Calculated properties

Q: What does LAK give for NbZrPb2O6 [R3m] (remark: doubtful: it includes the strain energy of another functional's geometry)?
A: The relative energy vs. the Fm-3m polymorph is -7.32 meV atom⁻¹.

Task: estimate the r2SCAN+D3(BJ) result for ReMo3S4Te4 [Pm] (biaxial ε_∥ = +0.8%, (001) plane).
Answer: maximum distance from Re to its first-shell neighbors 2.889 angstrom and strain along the (001) plane normal -0.712 %

Task: estimate the PBE+D3(BJ) result for InSbSe3 [R3m].
Answer: elastic stiffness coefficient c13 22.89 GPa, elastic stiffness coefficient c33 40.16 GPa, elastic stiffness coefficient c44 12.57 GPa and Poisson's ratio from the Hill-averaged bulk and shear moduli 0.303

Q: What does RPBE give for NaCl-type yttrium antimonide?
A: The V/N is 31 Å3/atom.
In the lab, YSb (Fm-3m) shows a volume of 29.28 Å³/atom (diffraction).

Task: estimate the MACE-MPA-0 (machine-learned potential) result for YAs3O8 [Cm].
Answer: polycrystalline shear modulus in the Voigt-Reuss-Hill approximation 72.38 GPa, VRH-averaged elastic modulus E 161.9 GPa, Poisson's ratio from the Hill-averaged bulk and shear moduli 0.119, v_L (polycrystal) 5.622 km/s, speed of sound (shear waves, polycrystal) 3.698 km/s and θ_D from elastic constants 533.4 K

Q: What does PBEsol give for cubic HfSnO3?
A: The incompressibility is 182 GPa.

Task: estimate the PBE result for NbLi2AsO6 [R-3].
Answer: electron band mass 0.73 m_0

Task: estimate the SevenNet-0 (machine-learned potential) result for TiNbO4 [Imm2].
Answer: V/N 19 Å3/atom

Q: What does WC give for SnInAu [Cm]?
A: The density of electronic states g(E) within roughly 0.2 eV on either side of the Fermi level is 0.418 states/eV per atom.

Q: What does HSEsol give for titanium dioxide (TiO2) [Pnma]?
A: The calculated min. direct gap is 4.699 eV.
When TiO2 (anatase, I41/amd) is measured, the smallest direct gap is 3.5 eV.

Task: estimate the PBEsol result for LaFeO3 [Imma].
Answer: density of electronic states g(E) within roughly 0.2 eV on either side of the Fermi level 0.542 states/eV per atom, spin polarisation of the electronic states near the Fermi level -63.76 % and largest local magnetic moment (spin contribution) 2.611 Bohr magnetons
Measurements on LaFeO3 (Pnma) find an ordered moment of 4.4 μB (for Fe, 110 K, neutron powder diffraction).

Task: estimate the LDA result for MoW2Si6 [C222] (biaxially strained by +1% in the (001) plane, cell otherwise fixed) (remark: doubtful: it includes the strain energy of another functional's geometry).
Answer: E_strain 9.704 meV atom⁻¹

Task: estimate the vdW-DF-cx result for TaHfC2 [R-3m].
Answer: density of electronic states g(E) within roughly 0.2 eV on either side of the Fermi level 0.277 states/eV per atom and average v_F 7.497 10⁵ m/s

Q: What does HSE06+D3(BJ) give for sodium bismuth sulfide (NaBiS2) [Fdd2]?
A: The calculated min. direct gap is 1.829 eV.
Experiment gives NaBiS2 (alloy, Fm-3m) a band gap of 1.4 eV (nanostructure, optical absorption).

Task: estimate the PET-OMAD-S (machine-learned potential) result for TiZrGe2 [P-6m2] (initialized in the P3m1 phase).
Answer: formation energy from the elements -0.7 eV/atom

Q: What does r2SCAN give for an isolated sheet of GaInS2 (remark: doubtful)?
A: The hole effective mass (harmonic mean over directions) is 3.547 m_0.

Task: estimate the PBE+D3(BJ) result for HgMgI4 [P-4m2].
Answer: electron band mass 0.33 m_0

Task: estimate the PBE+D3(BJ) result for GaAlN2 [P4/mmm] (uniaxial strain ε = +1% along [110]).
Answer: V/N 9 Å3/atom

Q: What does PBE give for rubidium tetrachloroplatinate (Rb2PtCl4) [P4/mmm] (uniaxial strain ε = +1% along [110])?
A: The E_strain is 0.200 meV atom⁻¹ and the uniaxial stress (+ tensile, − compressive) is 0.200 GPa.

Q: What does PBEsol give for Ti4CaSrBa2O12 [I4/mmm] (biaxially strained by -3% in the (110) plane, cell otherwise fixed) (remark: doubtful)?
A: The E_strain is 33.05 meV atom⁻¹.

Q: What does PBE give for Ge5Si3C4 [Pm]?
A: The density of electronic states g(E) within roughly 0.4 eV on either side of the Fermi level is 0.068 states/eV per atom.

Task: estimate the HSE06@PBE result for AlInSb2 [P-4m2].
Answer: calculated bandgap 0.9 eV

Task: estimate the rVV10 result for Pb4SOSeTe [Pm] (remark: doubtful).
Answer: electron band mass 0.40 m_0

Task: estimate the CHGNet 0.3.0 (machine-learned potential) result for chromia (Cr2O3) [R-3c] (uniaxial strain ε = +1.5% along [11-20]).
Answer: V/N 10 Å3/atom
As measured, unstrained Cr2O3 (R-3c) has a volume of 9.66 Å³/atom (diffraction).

Q: What does revTPSS give for Ti4Nb4Si5Ge3 [Pm] (remark: doubtful: it includes the strain energy of another functional's geometry)?
A: The formation energy from the elements is -0.5 eV/atom.

Task: estimate the PBE result for ahrensite (iron orthosilicate) (lattice parameters set to Co2SiO4 values).
Answer: density of electronic states g(E) within roughly 0.4 eV on either side of the Fermi level 0.402 states/eV per atom, spin polarisation of the electronic states near the Fermi level -99.92 % and largest local magnetic moment (spin contribution) 3.421 Bohr magnetons
Experiment gives unstrained Fe2SiO4 (olivine, Pnma) an ordered moment of 3.9 μB (for Fe, Fe II site, neutron diffraction).

Task: estimate the PBEsol result for GaAlO3 [R32].
Answer: formation energy from the elements -2.5 eV/atom

Q: What does PBE give for AlCo8Zr3 [R3m]?
A: The V/N is 13 Å3/atom.

Task: estimate the WC result for Nb2CN [P-3m1] (P-3m1 chemical order, 8% hetero-pairs) (remark: doubtful: it includes the strain energy of another functional's geometry).
Answer: formation energy from the elements -0.9 eV/atom

Task: estimate the r2SCAN result for an isolated sheet of MoW3S7Te (in-plane strain: +1.2%, biaxial) (remark: doubtful).
Answer: ionisation energy 5.3 eV

Q: What does PBEsol give for LuF3 [P-3c1] (+3.6% uniaxial strain along [0001], other dimensions held) (remark: doubtful)?
A: The electron band mass is 0.44 m_0.

Q: What does HSE06@PBE give for Al3GaN4 [Cm]?
A: The calculated bandgap is 4.9 eV.
Experiment gives Al0.75Ga0.25N (alloy, wurtzite, P63mc) a band gap of 5.25 eV (film, 300 K, deep-UV photoluminescence).